In the lab, undoped LuVO4 (I41/amd) shows a band gap of 3.87 eV (luminescence excitation spectra). According to SCAN0, an iron atom occupying a vanadium lattice site in zircon lutetium orthovanadate (1 out of 6) has a theoretical largest energy gap near the Fermi level of 3.261 eV, a theoretical HOMO-LUMO gap of 3.261 eV, a net magnetic moment of the simulation cell (spin only) of 3 μ_B and a largest local spin magnetic moment μ_spin of 2.469 μ_B.
Measurements on undoped TiS3 (P21/m) find a band gap of 1.07 eV (optical absorption). At the HSE06+D3(BJ) level, a bismuth atom occupying a titanium lattice site in titanium trisulfide in P21/m (1 out of 8) (remark: doubtful: a hybrid seldom loses a moment, so this one has probably kept a false state from its start) shows a theoretical largest energy gap near the Fermi level of 1.102 eV, a theoretical HOMO-LUMO gap of 0.000 eV, a net magnetic moment of the simulation cell (spin only) of 0.000 μ_B and a largest local spin magnetic moment μ_spin of 0.000 μ_B.
According to hybrid DFT (HSE06), In substituting for V in HfV2O7 in Pa-3 (1 in 8) has a theoretical largest energy gap near the Fermi level of 2.265 eV, a theoretical HOMO-LUMO gap of 0.690 eV, a net magnetic moment of the simulation cell (spin only) of 2 μ_B and a largest local spin magnetic moment μ_spin of 0.581 μ_B.
Experimentally, undoped ZnTe (phase not stated) has a band gap of 2.25 eV (direct, mainly room-temperature values). At the DD-r2SCANH level, a tantalum atom occupying a zinc lattice site in zinc telluride in P6422 (1 out of 12) shows a theoretical largest energy gap near the Fermi level of 0.709 eV, a theoretical HOMO-LUMO gap of 0.709 eV, a net magnetic moment of the simulation cell (spin only) of 3 μ_B and a largest local spin magnetic moment μ_spin of 1.841 μ_B.